DFT results

HSE06 hybrid DFT gives TaNbO4 (C2/m) a calculated direct band gap of 1.23 eV, a density ρ of 6.94 g/cc and a formation energy with respect to competing phases of 60 meV per atom.
HSE06 hybrid DFT gives Y2Ge2O7 (P-1) a calculated direct band gap of 5.75 eV.
HSE06 hybrid DFT predicts that Ga2GeO5 (P-1) has a calculated direct band gap of 4.76 eV and a calculated band gap in the presence of spin-orbit coupling of 4.67 eV.
HSE06 hybrid DFT predicts that stannite Cu2CdGeS4 has a calculated direct band gap of 1.60 eV and a calculated band gap in the presence of spin-orbit coupling of 1.59 eV. Measurements on Cu2CdGeS4 (Pmn21) find a band gap of 2.04 eV (powder, external quantum efficiency edge). Measurements on Cu2CdGeS4 (orthorhombic wurtzite-like, Pmn21) find a band gap of 2.05 eV (quoted from earlier experiment).
HSE06 hybrid DFT gives ordered Hf0.5Zr0.5O2 (P21/c) a calculated direct band gap of 5.37 eV and a calculated band gap in the presence of spin-orbit coupling of 5.36 eV.
HSE06 hybrid DFT gives Ba2V3O9 (P21) a calculated direct band gap of 3.32 eV, a density ρ of 4.49 g/cc and a formation energy with respect to competing phases of -2 meV per atom.
HSE06 hybrid DFT gives Ba2ZnP2 (Ibam) a calculated direct band gap of 1.39 eV and a calculated band gap in the presence of spin-orbit coupling of 1.21 eV.
HSE06 hybrid DFT gives CaSn2O5 (Cmcm) a calculated direct band gap of 3.29 eV and a calculated band gap in the presence of spin-orbit coupling of 3.23 eV.
HSE06 hybrid DFT predicts that chalcopyrite AgAlSe2 has a calculated direct band gap of 2.34 eV. Experiment gives AgAlSe2 (I-42d) a band gap of 2.55 eV (chalcopyrite).
HSEsol predicts that MgIn16Ge7Te32 (I-4) has a calculated direct band gap of 0.98 eV, a density ρ of 5.45 g/cc and a formation energy with respect to competing phases of 88 meV per atom.
HSE06 hybrid DFT predicts that ordered Hg0.75Zn0.25Te (I-42m) has a calculated direct band gap of 0.41 eV and a calculated band gap in the presence of spin-orbit coupling of 0.10 eV.
HSE06 hybrid DFT predicts that half-Heusler LuNiSb (F-43m) has a calculated direct band gap of 1.48 eV and a calculated band gap in the presence of spin-orbit coupling of 0.31 eV.